Calculated properties

- CoPd2 (C2/m), (100) surface, 4.8 Å film: GGA-PBEsol net spin moment 0.91 μB/atom
- Fe2P2O7 (C2/m), (010) surface, 8.0 Å film: r²SCAN net spin moment 0.73 μB/atom
- hexagonal manganese monogermanide (P6/mmm): HISS net spin moment 1.48 μB/atom [experiment: MnGe (cubic B20 (FeSi type), P213): saturation moment per atom = 1 μB (ceramic, high-field magnetisation)]
- trigonal BaIrGeO6 (11-20) surface (P312), 10.2-Å-thick slab: HSE (remark: not the ground state) net spin moment 0.22 μB/atom
- trigonal Mg2CoBr6 (P-31m), 2D slab, 2L: HSE net spin moment 0.33 μB/atom
- tetragonal Mn3Ni2 (110) surface (P4/mmm), 7.8-Å-thick slab: HSEsol net spin moment 2.86 μB/atom
- monoclinic ZrMn3In6 (Pm): GGA-PBEsol net spin moment 0.98 μB/atom
- monoclinic CrZn4Ir4 (Cm): LDA net spin moment 0.17 μB/atom
- monoclinic Co2Cu3 (C2/m): r²SCAN+rVV10 net spin moment 0.70 μB/atom
- hexagonal RuCo3 (11-20) surface (P-6m2), 5.1-Å-thick slab: HISS net spin moment 1.93 μB/atom
- Co5Ni (P-62m), (10-10) surface, 3.7 Å film: r²SCAN+rVV10 net spin moment 1.78 μB/atom
- Co10CuNi (Cm): r²SCAN net spin moment 1.53 μB/atom